First-principles data

Cd3Hg3SeTe5 in P3m1 by PBEsol (remark: without LO-TO splitting) => ω_max(Γ) 178 cm^-1
MgNiP in P4/nmm by PBEsol (remark: without LO-TO splitting) => ω_max(Γ) 351 cm^-1
BaCaBeSb2 in Cmc21, +0.8% biaxial strain in the (100) plane by r²SCAN (remark: without LO-TO splitting) => ω_max(Γ) 354 cm^-1
Cd4MgO5 in I-4, -0.75% [001] uniaxial strain by MACE-MPA-0 (machine-learned potential) (remark: without LO-TO splitting) => ω_max(Γ) 477 cm^-1
Y4AsP2Se in P2/m, +1.5% (001) biaxial strain, out-of-plane dimension fixed by r²SCAN (remark: without LO-TO splitting) => ω_max(Γ) 294 cm^-1
AgAu4Hf in C2/m by r²SCAN (remark: without LO-TO splitting) => ω_max(Γ) 141 cm^-1
rutile IrO2, +2% [100] uniaxial strain by PET-OMAD-S (machine-learned potential) (remark: without LO-TO splitting) => ω_max(Γ) 765 cm^-1 [measured: unstrained IrO2 (rutile, P42/mnm): highest zone-centre phonon = 752 cm⁻¹ (A1g, highest of Raman-active modes only, Raman scattering)]
Ti2SrCa2O7 in I4/mmm by r²SCAN (remark: without LO-TO splitting) => ω_max(Γ) 710 cm^-1
Ag2PtPd3S6 in P-3m1, at a pressure of 16 GPa by r²SCAN (remark: without LO-TO splitting) => ω_max(Γ) 393 cm^-1
BeCdSeTe in Pmm2, +1.5% biaxial strain in the (100) plane, other dimensions held by HSE06 (remark: without LO-TO splitting) => ω_max(Γ) 456 cm^-1
GaInBP3 in P6_3mc, (0001) biaxial strain, ε = -2% by r²SCAN (remark: without LO-TO splitting) => ω_max(Γ) 705 cm^-1
CuPS3 in P4_2/mnm by r²SCAN (remark: without LO-TO splitting) => ω_max(Γ) 571 cm^-1
In2Al2PAsSb2 in Fmm2 by PBEsol (remark: without LO-TO splitting) => ω_max(Γ) 363 cm^-1
LiNbO2 in P63/mmc by LDA (remark: without LO-TO splitting) => ω_max(Γ) 721 cm^-1
sphalerite (ZnS), +2% [001] uniaxial strain by r²SCAN (remark: without LO-TO splitting) => ω_max(Γ) 273 cm^-1 [measured: unstrained ZnS (F-43m): highest zone-centre phonon = 277 cm⁻¹ (Raman scattering at room temperature)]
RbCaSbI6 in P312 by PBEsol (remark: without LO-TO splitting) => ω_max(Γ) 190 cm^-1
Zn2TiHf in Fm-3m by HSE06 (remark: without LO-TO splitting) => ω_max(Γ) 219 cm^-1
IrMo in P4/mmm by r²SCAN (remark: without LO-TO splitting) => ω_max(Γ) 164 cm^-1
NiAs-type AlAs in P6_3/mmc, +1% [0001] uniaxial strain by r²SCAN (remark: without LO-TO splitting) => ω_max(Γ) 401 cm^-1 [measured: unstrained AlAs (zinc blende, F-43m): highest zone-centre phonon = 363 cm⁻¹ (Raman)]
Ag4SrBa3Se6 in Cm, (100) biaxial strain, ε = -1.5% by HSE06 (remark: without LO-TO splitting) => ω_max(Γ) 177 cm^-1
SnMgPb2Te4 in P2/m by PBEsol (remark: without LO-TO splitting) => ω_max(Γ) 166 cm^-1
HgCu2SiSeS2Te in Cm, -1% [100] uniaxial strain by r²SCAN (remark: without LO-TO splitting) => ω_max(Γ) 460 cm^-1
CrInO2 in R-3m, (11-20) biaxial strain, ε = +1% by HSE06 (remark: without LO-TO splitting) => ω_max(Γ) 617 cm^-1
SnCdK2S4 in I-42m, at a pressure of 1.5 GPa by PBEsol (remark: without LO-TO splitting) => ω_max(Γ) 353 cm^-1